* copper indium telluride in #12: MACE-MPA-0 (machine-learned potential) average volume per atom 25.4 Å^3/atom [experiment: CuInTe2 (I-42d): volume 29.33 Å³/atom (diffraction)]
* antiperovskite Ca3PbO in #221: GGA-PBEsol average volume per atom 22.2 Å^3/atom [experiment: volume 22.77 Å³/atom (diffraction)]
* monoclinic SrBiO3, +3% biaxial strain in the (001) plane: r2SCAN meta-GGA (remark: doubtful) orientationally averaged effective hole mass (harmonic average) 0.924 mₑ
* ordered Mg0.5Zn0.5Si0.5Ge0.5O3 in #146, +3% biaxial strain in the (0001) plane, other dimensions held: GGA-PBE conduction-band effective mass 0.29 mₑ
* Sc2BiAlO6 in #146: RPBE E_form -2.71 eV/atom
* hafnium disulfide, freestanding sheet, +0.75% biaxial strain in its plane: GGA-PBE E_vac − E_CBM 5.06 eV
* SrMg2Al in #123: PBEsol+D3 (remark: doubtful) mean Fermi velocity ⟨vF⟩ 5.147 10⁵ m/s
* ScBa2TaO6 in Amm2: GGA-PBE (remark: doubtful: it includes the strain energy of another functional's geometry) E_form -3.28 eV/atom